Simulation summary

* melonite (nickel ditelluride), (10-10) surface plane, t_film = 16.6 Å: DFT (PBEsol) work function Φ 4.77 eV [measured: NiTe2 (P-3m1): work function = 4.5 eV (single crystal, (0001) face, 300 K, low-energy cutoff in two-photon photoemission)]